First-principles data

With r²SCAN, we obtain for trigonal MnZnS2 in P3m1 (spin-unpolarized) a lattice parameter along the a axis of 3.658 Å, a unit-cell edge length c of 6.036 Å, a crystallographic density D_x of 4.379 g/cc and a mean nearest-neighbour distance of 2.224 Å. With PBEsol, we obtain for Nb6MnIn in Pm-3 a Hill-averaged Poisson ratio of 0.318, a polycrystalline longitudinal sound velocity of 5.747 km s⁻¹, a polycrystalline shear wave velocity of 2.970 km s⁻¹ and a Debye temperature derived from elastic moduli of 384.9 K. With MS-PBEl, we obtain for trigonal ZnHg2SSe2 in P3m1 a DOS near E_F (about ±0.2 eV) of 0.442 states/eV per atom. Calculations on tetragonal Y2RuZnC in P4/mmm (biaxially strained by -2% in the (100) plane) with HSE06 yield a computed E_gap of 0.00 eV. Calculations on orthorhombic Hg2MgZnSe4 in Ama2 with LDA (remark: doubtful: it includes the strain energy of another functional's geometry) yield an energy difference ΔE with respect to the I-4 ordered configuration of -0.060 meV atom⁻¹. With HSE06, we obtain for hexagonal MgZrAu in P-62m (remark: without LO-TO splitting) a highest-frequency Γ mode without LO–TO splitting of 314 cm-1. With WC, we obtain for tetragonal MnIn in P4/mmm a DOS near E_F (about ±0.2 eV) of 0.798 states/eV per atom, a ⟨v_F⟩ of 3.921 10⁵ m/s, a spin polarization ratio near the Fermi energy of -46.27 % and a max. atomic spin moment m_s of 3.366 μ_B. With LAK, we obtain for tetragonal Mg4MnSTe4 in I-4 (remark: doubtful: it includes the strain energy of another functional's geometry) a formation energy from the elements of -1.02 eV per atom. Calculations on moganite (SiO2) in C2/c with DD-r2SCANH yield a computed min. direct gap of 10.54 eV. Experiment gives SiO2 (P42/mnm) an optical gap of 8.75 eV (single crystal, 290 K, optical absorption threshold). With r2SCAN+SOC, we obtain for trirutile-type MgTa2O6 (uniaxial strain ε = -3% along [110]) a CBM effective mass of 1.44 m0. Calculations on tetragonal CuMo8 in I4/mmm (uniaxial strain ε = +0.5% along [110]) with HSE06 yield a DOS near E_F (about ±0.2 eV) of 0.581 states/eV per atom, a strain-induced change in total energy of 0.209 meV atom⁻¹ and a stress along the uniaxial loading direction (positive for tension) of 0.881 GPa. With rSCAN, we obtain for tetragonal Pd3Zn2In in P4/mmm (remark: doubtful: it includes the strain energy of another functional's geometry) a formation energy from the elements of -0.56 eV per atom. With r²SCAN, we obtain for orthorhombic IrIn2 in Fddd (uniaxial strain ε = -2.25% along [100]) a cell volume per atom of 19.8 A^3/atom. With AM05, we obtain for rhombohedral Ti2GaAl3 in R-3m a formation energy from the elements of -0.36 eV per atom. With rVV10, we obtain for orthorhombic SnSSe in Pbcm a formation energy from the elements of -0.28 eV per atom. With HSE06, we obtain for ScPb2TaO6 in P4/mbm a computed E_gap of 2.83 eV. Calculations on tetragonal Fe2WCSn in P4/mmm (biaxially strained by -2% in the (001) plane) with BLYP yield a magnetization M of 0.69 μ_B/atom. Calculations on WC-type VC with r²SCAN yield a polycrystalline longitudinal sound velocity of 9.454 km s⁻¹, a polycrystalline shear wave velocity of 5.351 km s⁻¹ and a Debye temperature derived from elastic moduli of 842.8 K. With optPBE-vdW, we obtain for hexagonal ZrMn6GaSi5 in P-6m2 a cell volume per atom of 13.3 A^3/atom. With PBEsol, we obtain for orthorhombic PbHfO3 in Ima2 (sheared by +1.5% between the [001] and [010] axes) a CBM effective mass of 0.44 m0. Calculations on orthorhombic O in Cmme with BEEF-vdW yield a cell volume per atom of 13.3 A^3/atom. With rVV10, we obtain for monoclinic C8H6S2 in P21/c (remark: without LO-TO splitting) a highest-frequency Γ mode without LO–TO splitting of 3164 cm-1. Calculations on trigonal SiGe in P-3m1 with M06-SX yield a computed min. direct gap of 1.333 eV. Calculations on orthorhombic Co2NiIrAl4 in Pmm2 with optB88-vdW (remark: doubtful: it includes the strain energy of another functional's geometry) yield a formation energy from the elements of -0.69 eV per atom. Calculations on cubic Mo4GaTe4Se4 in F-43m (biaxially strained by +1.5% in the (001) plane) with TM yield a DOS near E_F (about ±0.4 eV) of 0.517 states/eV per atom. With SevenNet-0 (machine-learned potential), we obtain for rhombohedral In3Al4As4P3 in R3m a bulk modulus B of 60 GPa. With PBEsol, we obtain for Hf3Cr2C2N3 in I4mm a DOS near E_F (about ±0.2 eV) of 0.380 states/eV per atom, a spin polarization ratio near the Fermi energy of 34.93 % and a max. atomic spin moment m_s of 2.674 μ_B. Calculations on hexagonal Sc3P2Bi in P63/mmc with M11-L (remark: doubtful: the average over energy may be far from the value at the Fermi level itself, and can even change the other way) yield a DOS near E_F (about ±0.4 eV) of 0.402 states/eV per atom. Calculations on V5S8 in C2/m (+1.5% biaxial strain in the (100) plane) with TM yield a DOS near E_F (about ±0.4 eV) of 0.450 states/eV per atom, a spin polarization ratio near the Fermi energy of 59.86 % and a max. atomic spin moment m_s of 1.874 μ_B. Experiment gives unstrained V5S8 (C2/m) an ordered moment of 1.5 μB (for V, neutron diffraction). With r2SCAN+rVV10+SOC, we obtain for orthorhombic La2AgAuGa4 in Amm2 a DOS near E_F (about ±0.2 eV) of 0.338 states/eV per atom. Calculations on orthorhombic Ti5Ni3Pd3Al in Imm2 (at p = 3 GPa) with PBEsol yield a DOS near E_F (about ±0.4 eV) of 1.067 states/eV per atom. Calculations on tetragonal La2Ni4CuSi3 in P-4m2 with PBEsol+SOC yield a DOS near E_F (about ±0.2 eV) of 0.716 states/eV per atom.